NaLiTi4O6 (P-3m1), 1 + 1 superlattice; DFT-PBE; V/N: 10.0 Å3/atom
GeO2 (germania) (I4_1/amd, tetragonal); PET-MAD-S 1.6 (machine-learned potential); V/N: 10.3 Å3/atom [observed: GeO2 (P42/mnm): volume 9.22 Å³/atom (diffraction)]
ScAlO3 (scandium aluminate) (Pm-3m, cubic); DFT-PBEsol; V/N: 9.4 Å3/atom [observed: ScAlO3 (Pnma): volume 9.30 Å³/atom (283 K, diffraction)]
Ba2AsPBr2 (P1), 1 + 1 superlattice; SevenNet-l3i5 (machine-learned potential); V/N: 34.1 Å3/atom